First-principles data

Crystal  Space group  Functional  Result  measured
trigonal C1 Cr1 Mo1  #156  PET-OMat-S (machine-learned potential)  C44 102.0 GPa; Poisson's ratio (Voigt–Reuss–Hill average) 0.277; polycrystalline longitudinal elastic wave velocity v_l 7.289 km s⁻¹; speed of sound (shear waves, polycrystal) 4.048 km s⁻¹; elastic Debye temperature θ_D 599.1 K  -
trigonal Co2 Ga2 Sn1  #164  MACE-MPA-0 (machine-learned potential)  C44 44.95 GPa; Poisson's ratio (Voigt–Reuss–Hill average) 0.295  -
rhombohedral Ga1 Nb3 Ru4  #166  PET-MAD-S 1.6 (machine-learned potential)  C44 62.06 GPa; Poisson's ratio (Voigt–Reuss–Hill average) 0.345  -
tetragonal Nb1 Pd1 Ti2  #123  PET-OMat-S (machine-learned potential)  C44 56.27 GPa; Poisson's ratio (Voigt–Reuss–Hill average) 0.371; polycrystalline longitudinal elastic wave velocity v_l 5.175 km s⁻¹; speed of sound (shear waves, polycrystal) 2.345 km s⁻¹; elastic Debye temperature θ_D 308.5 K  -
hexagonal Al6 Ca1 Cu4 Sr1  #191  PET-OMAD-S (machine-learned potential)  C44 57.55 GPa; maximum phonon frequency at Γ (simulation cell) 402.5 cm-1; formation energy referenced to the P6/mmm phases of SrCu₂Al₃ and CaCu₂Al₃ 1.412 meV/atom; Poisson's ratio (Voigt–Reuss–Hill average) 0.231; polycrystalline longitudinal elastic wave velocity v_l 5.796 km s⁻¹; speed of sound (shear waves, polycrystal) 3.429 km s⁻¹  -
Cs2SrCdAs2  P-4m2  PET-OMAD-S+D3(BJ) (machine-learned potential)  C44 8.42 GPa; Poisson's ratio (Voigt–Reuss–Hill average) 0.296; polycrystalline longitudinal elastic wave velocity v_l 2.869 km s⁻¹; speed of sound (shear waves, polycrystal) 1.544 km s⁻¹; elastic Debye temperature θ_D 161.6 K  -
rhombohedral Ga1 In1 S1 Se2  #160  vdW-DF2  C44 5.88 GPa; Poisson's ratio (Voigt–Reuss–Hill average) 0.296  -
tetragonal Bi1 Hf1 Zr1  #107  MACE-MPA-0 (machine-learned potential)  C44 67.12 GPa; Poisson's ratio (Voigt–Reuss–Hill average) 0.272; polycrystalline longitudinal elastic wave velocity v_l 3.985 km s⁻¹; speed of sound (shear waves, polycrystal) 2.229 km s⁻¹; elastic Debye temperature θ_D 260.3 K  -
Fr2TlAlF6  Fm-3m  GGA-PBEsol  C44 13.28 GPa; Poisson's ratio (Voigt–Reuss–Hill average) 0.331; polycrystalline longitudinal elastic wave velocity v_l 2.975 km s⁻¹; speed of sound (shear waves, polycrystal) 1.496 km s⁻¹; elastic Debye temperature θ_D 187.9 K  -
tetragonal yttrium niobate  #141  SevenNet-0 (machine-learned potential)  C44 5.91 GPa; maximum phonon frequency at Γ (simulation cell) 884.3 cm-1; Poisson's ratio (Voigt–Reuss–Hill average) 0.414  -
tetragonal La2 N2 Pt1  #139  MACE-MPA-0 (machine-learned potential)  C44 40.90 GPa; Poisson's ratio (Voigt–Reuss–Hill average) 0.296; polycrystalline longitudinal elastic wave velocity v_l 4.055 km s⁻¹; speed of sound (shear waves, polycrystal) 2.182 km s⁻¹; elastic Debye temperature θ_D 276.8 K  -
KBr  R3m  r²SCAN  C44 10.01 GPa; Poisson's ratio (Voigt–Reuss–Hill average) 0.284; polycrystalline longitudinal elastic wave velocity v_l 3.095 km s⁻¹; speed of sound (shear waves, polycrystal) 1.701 km s⁻¹; elastic Debye temperature θ_D 170.5 K  KBr (Fm-3m): Poisson's ratio 0.28 (polycrystal, 298 K), longitudinal speed of sound 3.08 km/s (at 298 K); KBr (cubic, Fm-3m): Debye temperature 174 K; KBr (rock salt, Fm-3m): transverse speed of sound 1.696 km/s (single crystal, 300 K, Hill average of single-crystal constants, ultrasonic pulse)
tetragonal B1 Mo1 Ni1  #125  PET-OMat-S (machine-learned potential)  C44 106.0 GPa; maximum phonon frequency at Γ (simulation cell) 659.1 cm-1; Poisson's ratio (Voigt–Reuss–Hill average) 0.321; polycrystalline longitudinal elastic wave velocity v_l 6.742 km s⁻¹; speed of sound (shear waves, polycrystal) 3.461 km s⁻¹; elastic Debye temperature θ_D 525.8 K  -
rhombohedral Ga3 Mg1 Pt3  #148  PET-OMAD-S (machine-learned potential)  C44 49.02 GPa; Poisson's ratio (Voigt–Reuss–Hill average) 0.346; polycrystalline longitudinal elastic wave velocity v_l 4.115 km s⁻¹; speed of sound (shear waves, polycrystal) 1.998 km s⁻¹; elastic Debye temperature θ_D 265.0 K  -
tetragonal Pt8 W1  #139  EAM (force field)  C44 64.60 GPa; Poisson's ratio (Voigt–Reuss–Hill average) 0.405; polycrystalline longitudinal elastic wave velocity v_l 3.863 km s⁻¹; speed of sound (shear waves, polycrystal) 1.541 km s⁻¹; elastic Debye temperature θ_D 209.2 K  -
tetragonal Ru5 Sc4 W1  #123  SevenNet-l3i5 (machine-learned potential)  C44 38.15 GPa; Poisson's ratio (Voigt–Reuss–Hill average) 0.367; polycrystalline longitudinal elastic wave velocity v_l 4.998 km s⁻¹; speed of sound (shear waves, polycrystal) 2.288 km s⁻¹; elastic Debye temperature θ_D 303.1 K  -